At the PET-OMAD-S (machine-learned potential) level, Mg2Cd3S4Se [Imm2] (+1.5% biaxial strain in the (001) plane) shows an average volume per atom of 24.6 Å³/atom.
At the DFT-PBEsol level, tetragonal MgMoPd6 [P4/mmm, tetragonal] shows an average volume per atom of 14.7 Å³/atom.
In the lab, Ca3GeO (Pm-3m) shows a volume of 21.14 Å³/atom (diffraction). According to DFT-r2SCAN, orthorhombic Ca3GeO [Imma, orthorhombic] has an average volume per atom of 20.9 Å³/atom.
In the lab, unstrained BN (F-43m) shows a volume of 5.91 Å³/atom (diffraction). At the DFT-r2SCAN level, c-BN ([001] axis strained uniaxially by +1.2%) shows an average volume per atom of 5.9 Å³/atom.
Measurements on Na2NiO2 (Cmc21) find a volume of 11.84 Å³/atom (diffraction). According to SevenNet-0 (machine-learned potential), rhombohedral Na2NiO2 [R-3m, rhombohedral] has an average volume per atom of 16.6 Å³/atom.
According to DFT-PBEsol, trigonal BaSr7Au4 [P3m1, trigonal] has an average volume per atom of 41.2 Å³/atom.
According to DFT-r2SCAN, rhombohedral Nb5V2 [R-3m, rhombohedral] has an average volume per atom of 16.7 Å³/atom.
At the SOGGA level, monoclinic Sr2PN [Cm, monoclinic] shows an average volume per atom of 25.4 Å³/atom.
Experimentally, Hf3N4 (I-43d) has a volume of 10.75 Å³/atom (diffraction). At the SevenNet-0 (machine-learned potential) level, spinel Hf3N4 shows an average volume per atom of 13.3 Å³/atom.
According to DFT-PBEsol, tetragonal LaRh2Cu4 [I4/mmm, tetragonal] has an average volume per atom of 14.8 Å³/atom.
When unstrained SnTe (Fm-3m) is measured, the volume is 31.55 Å³/atom (diffraction). At the DFT-PBEsol level, beta-SnTe ([110] axis strained uniaxially by +1%) shows an average volume per atom of 30.9 Å³/atom.
According to DFT-HSE06, Cs2KCo3Se6 [C2/m] has an average volume per atom of 22.9 Å³/atom.